Calculated properties

formula & space group & case & method & remark & result & observed \\
\hline
calcite (CaCO$_{3}$) & - & - & r2SCAN0 & - & electronic dielectric constant 2.48 & electronic permittivity = 2.182 (calcite, along c, extrapolated from visible refractive index, refractive index dispersion) \\
elpasolite Cs2AgInCl6 & - & - & PBE & - & mean atomic volume 30.2 Å³ per atom & volume = 28.68 Å³/atom (213 K, diffraction) \\
dwornikite (NiSO$_{4}$·H$_{2}$O) & - & - & AM05 & - & unit-cell parameter a 6.659 Å; cell length b 7.772 Å; c 7.409 Å; unit cell parameter beta 116.28 ° & a = 6.829, b = 7.605, c = 7.463 Å (monoclinic kieserite type (alpha), single crystal, 293 K, C2/c setting, single-crystal XRD, on the paper's own axes) \\
1T-PtS2 & P-3m1 & on the r2SCAN+rVV10 structure & HISS & - & calculated electronic band gap 1.55 eV & band gap = 0.95 eV \\
β-K3AlF6 & I4/m & - & MACE-MPA-0 (a learned potential that was trained on PBE), at its own relaxed structure and not DFT's & - & mean atomic volume 16.0 Å³ per atom & - \\
CsSmGeSe4 & P212121 & - & AM05 & - & E$_{f}$ -1.16 eV atom⁻¹ & - \\
cubic SrCl$_{2}$ & - & - & PBE+D3 & of the electrons alone, at long wavelengths & optical refractive index 1.71; birefringence Δn 0.000 & refractive index = 1.65 (at 589 nm) \\
CeB$_{4}$ & P4/mbm & - & vdW-DF3-opt2 & - & E$_{f}$ -0.63 eV atom⁻¹ & - \\